Computed values

BiSbSTe2 in R3m by LDA -> c13 42.37 GPa, c33 75.98 GPa, c44 50.89 GPa, Poisson's ratio (Voigt–Reuss–Hill average) 0.266
PdS in P4_2/mmc by r2SCAN -> bulk modulus B 109 GPa
Ge3Hf3N8 in P-6 by PET-OMAD-S+D3(BJ) (machine-learned potential) (remark: without LO-TO splitting) -> highest optical phonon frequency at Γ 880 cm-1
L21 MnFe2Al by LDA (remark: not the ground state; doubtful) -> N(E) within ~0.2 eV of EF 0.614 states/eV per atom, DOS spin polarization near EF 86.42 %
BaCd2P2 in P-3m1, +0.8% biaxial strain in the (0001) plane by PBE -> lowest q = 0 optical phonon frequency ν_opt (minus sign if imaginary) 66.37 cm-1
TiFeO3 in R3c, +0.8% uniaxial strain along [0001] by PBE -> maximum local spin moment 3.287 μB, strain energy per atom 0.387 meV per atom, uniaxial tensile stress (negative in compression) 1.306 GPa [expt.: unstrained TiFeO3 (ilmenite, R-3): ordered moment = 4 μB (for Fe)]
MgTlH3 in Pm-3m by PBE -> theoretical lowest direct band-gap energy E_dir 3.122 eV
6H-SiC in P6_3mc by WC -> atomic volume 10.5 Å^3/atom [expt.: volume = 10.36 Å³/atom (6-layer polytype, diffraction)]
PtSe2 in P-3m1, on the lattice of HfSe2 by rev-vdW-DF2 -> theoretical band gap 0.51 eV [expt.: PtSe2 (1T, P-3m1): band gap = 0.62 eV (film, bilayer, scanning tunneling spectroscopy)]
GeSe2, two-dimensional structure, +0.8% biaxial strain in its plane by PBEsol -> lowest q = 0 optical phonon frequency ν_opt (minus sign if imaginary) 97.39 cm-1
Ta2O5 in Pmmn by r2SCAN -> theoretical band gap 2.75 eV [expt.: Ta2O5 (phase not stated): band gap = 4.0 eV (n-type)]
Li8HfO6 in R-3 by PBEsol -> theoretical band gap 5.49 eV